We ran DFT (r2SCAN) on W (space group Im-3m) and found that its average volume per atom is 15.9 A^3/atom. Experimentally, W (Im-3m) has a volume of 15.85 Å³/atom (diffraction).